We ran DFT-HSE06 on Cd5Hg2S6Se (#44) (ε = +2% along [100], all other strain components zero) and found that its lowest zone-center optical phonon frequency (negative if imaginary) is 25.40 1/cm.
When PtPdS4 (P21/c) (on the lattice of PtPdSe4) is calculated with r²SCAN+rVV10, the average nearest-neighbour interatomic distance is 2.231 angstrom and the mean distance between the sulfur site and the 3 closest atoms is 2.312 angstrom.
We ran DFT-HSE06 on O2Sc (#2) (ε = +3% along [001], all other strain components zero) and found that its near-Fermi-level density of states (DOS, window half-width ≈ 0.2 eV) is 0.115 states/eV per atom, its E_strain is 6.707 meV/atom and its tension-positive uniaxial stress is 6.279 GPa.
When ordered Sn3.5Ge1.5Pb (#156) is calculated with DFT-PBEsol, the B0 is 43 GPa.
We ran HLE16 on Br6Rb3Y (#148) and found that its computed bandgap is 4.8 eV.
When Ge2TaW (#6) is calculated with DFT-PBEsol, the E_form is 0.1 eV/atom.
When LuNaS2 (#166) is calculated with DFT-PBEsol, the D_calc is 5.140 g/cm^3, the average nearest-neighbour interatomic distance is 2.720 angstrom, the unit-cell parameter a is 3.852 angstrom, the c-axis lattice parameter is 19.76 angstrom and the mean distance between the sodium site and the 6 closest atoms is 2.872 angstrom. Experiment gives it a = 3.891 Å (X-ray diffraction).
When K4CuP2S8 (P-1) is calculated with DFT-r2SCAN (remark: doubtful), the mh* (harmonic average over directions) is 2.760 m₀.
When Be4CdS4Se (#160) is calculated with DFT-PBEsol, the E_form is -0.9 eV/atom.
When YCu3P (P4mm) is calculated with DFT-PBEsol, the room-temperature resistivity is 15 μΩ cm.
When Bi2S2Se (#166) (uniaxial strain ε = +1.6% along [1-100]) is calculated with r²SCAN+D3(BJ) (remark: without LO-TO splitting), the ω_max(Γ) is 257 1/cm.
When InPbI2Br (Cm) is calculated with DFT (LDA), the volume is 37 Å^3/atom.
When COZr2 (#166) is calculated with DFT-PBEsol, the lowest zone-center optical phonon frequency (negative if imaginary) is 183.0 1/cm, the ρph(300 K) in the ab plane is 11.79 μΩ cm, the phonon-limited electrical resistivity ρc at 300 K is 32.11 μΩ cm, the electron-phonon coupling strength λ is 0.454 and the electron mean free path at 300 K is 7.956 nm.
When Cu4MgNb (#216) is calculated with DFT-PBEsol (remark: without LO-TO splitting), the ω_max(Γ) is 343 1/cm.
When FeNb2V3 (#166) (+1.5% equibiaxial strain in (0001)) is calculated with SevenNet-l3i5 (machine-learned potential), the lowest zone-center optical phonon frequency (negative if imaginary) is 97.79 1/cm.
We ran PET-OMAD-S+D3(BJ) (machine-learned potential) on Br4Cs2I2Ti (#139) and found that its Voigt–Reuss–Hill shear modulus is 9.72 GPa, its Young's modulus (Voigt–Reuss–Hill average) is 24.51 GPa, its elastic stiffness constant C11 is 29.92 GPa, its elastic stiffness constant C12 is 7.55 GPa, its elastic stiffness constant C13 is 14.19 GPa and its elastic stiffness constant C33 is 22.15 GPa.
When GaNTi2 (#166) ([1-100], [0001] shear strain component = +2.25%) is calculated with PET-OMat-S (machine-learned potential) (remark: without LO-TO splitting), the ω_max(Γ) is 602 1/cm.
We ran rVV10 on Se6TaZr2 (#164) (remark: without LO-TO splitting) and found that its ω_max(Γ) is 260 1/cm.
We ran DFT-HSE06 on BiNb4O16Sb3 (#1) (remark: doubtful: the cell isn't fully relaxed) and found that its E_form is -2.1 eV/atom.
We ran HSE12s on BiTe2 (C2/m) and found that its computed bandgap is 0.3 eV.
When W2MoGeC4 (P3m1) (-1% biaxial strain in the (11-20) plane) is calculated with r²SCAN+rVV10, the computed bandgap is 0.0 eV.
When AuCsF6Rb (#8) (+1% equibiaxial strain in (010)) is calculated with DFT-r2SCAN, the E_strain is 0.481 meV/atom and the half-trace of the in-plane stress tensor (compression negative) is 0.403 GPa.
We ran DFT-PBEsol on ordered SrS0.2Se0.8 (#139) and found that its mh* (harmonic average over directions) is 0.425 m₀, its Voigt–Reuss–Hill shear modulus is 30.17 GPa, its Young's modulus (Voigt–Reuss–Hill average) is 74.47 GPa, its elastic stiffness constant C11 is 84.61 GPa and its elastic stiffness constant C12 is 39.99 GPa.
When PtAl3 (P-3m1) (on the lattice of CuAl3) is calculated with WC, the near-Fermi-level density of states (DOS, window half-width ≈ 0.2 eV) is 0.383 states/eV per atom and the Fermi velocity averaged over the Fermi surface is 7.807 10⁵ m/s.